Simulation summary

Within r2SCAN, Ti₂CN (space group P4/mmm, tetragonal) is found to have a bulk modulus K of 282 GPa. Within r²SCAN+U, Ba₂Cu₂NbF₁₂ (space group P1̄, triclinic) is found to have a heat of formation of -3.15 eV atom⁻¹. Within r²SCAN+rVV10, at 300 K with vibrations, Sc₂GeN (space group P6₃/mmc, hexagonal) is found to have a r2SCAN volume at 300 K including vibrational effects of 15.39 A^3/atom. Within r2SCAN, Ag6SiF12 (space group P-1) is found to have a volume of 14.2 A^3/atom. Within r²SCAN+rVV10, LaBi₃S₆ (space group P2₁/m, monoclinic) is found to have a calculated E_gap of 1.64 eV. Within r2SCAN, ErTiSi (space group P4/nmm, tetragonal) is found to have a heat of formation of -0.75 eV atom⁻¹. Within r2SCAN, Y4CoTe (space group Pnma) is found to have a volume of 26.3 A^3/atom. Within r2SCAN, YVFe₁₁ (space group Imm2, orthorhombic) is found to have a calculated density of 7.24 g cm⁻³, a formation energy with respect to competing phases of 27 meV atom⁻¹, a cohesion energy of 4.65 eV atom⁻¹ and a D(E_F) of 0.43 per eV per atom. ZrWO₄ (space group I4₁/amd, tetragonal) was studied in r2SCAN, where its site magnetic moment (max.) equals 1.07 μB, its magnetic polarization J equals 0.00 T and its magnetic energy difference ΔE = E_other − E_FM (lowest-energy other order) equals -4 meV per magnetic atom. TiCuGe (space group Pnma, orthorhombic) was studied in r2SCAN, where its bulk modulus K equals 148 GPa. Within r²SCAN+U+rVV10, Na₂Cu₅Si₄O₁₄ (space group P1̄, triclinic) is found to have a bulk modulus K of 82 GPa. Zn₂Cr₃O₈ (space group P6₃mc, hexagonal) was studied in HSE06, where its heat of formation equals -1.78 eV atom⁻¹. YFeW2O8 (space group P-1) was studied in r²SCAN+U, where its heat of formation equals -2.51 eV atom⁻¹. Within the RPA on formation and cohesion (on r²SCAN's orbitals), LiY₆S₈ (space group Fm3̄m, cubic) is found to have a cohesive energy in the random-phase approximation of 5.52 eV atom⁻¹ and an E_f (RPA) of -2.26 eV atom⁻¹. In experiments on Au2Bi (Fd-3m), the volume is 20.87 Å³/atom (diffraction). maldonite (Au₂Bi) was studied in the RPA on the volume (on r²SCAN's orbitals), where its RPA equilibrium volume equals 21.05 A^3/atom. Within PBEsol+DMFT at 600 K, paramagnetic, CoAs₂O₄ (space group P4₂/mbc, tetragonal) is found to have a largest equal-time local moment along one axis in DMFT of 2.90 μB, a largest PM-state long-lived site magnetic moment along one axis calculated with DMFT of 2.87 μB and a paramagnetic DFT+DMFT gap of 2.8 eV. A (110) slab of CsCl-type MgAu was studied in r2SCAN, where its work function equals 4.10 eV. Within r2SCAN, a (213̄1) slab of Sr₃Ga₂O₆ (space group R3̄, rhombohedral) (remark: may be polar) is found to have a surface energy of 1.03 J m⁻². Within r2SCAN, LaPd₂ZnAl (space group P4/nmm, tetragonal) is found to have a magnetization M of 0.00 μB per atom. Within r2SCAN, epsilon-In₂S₃ is found to have a magnetization M of 0.00 μB per atom. Within r²SCAN+rVV10, Cd₃BeTe₄ (space group I4̄2m, tetragonal) is found to have a magnetization M of 0.00 μB per atom. Within r2SCAN, Au₆Ga₅ (space group Cm, monoclinic) is found to have a magnetization M of 0.00 μB per atom. Ni2SiP (space group Pmc21) was studied in r2SCAN, where its heat of formation equals -0.42 eV atom⁻¹. A (111) slab of NaLi₂Bi (space group Fm3̄m, cubic) was studied in r2SCAN, where its surface energy equals 0.43 J m⁻².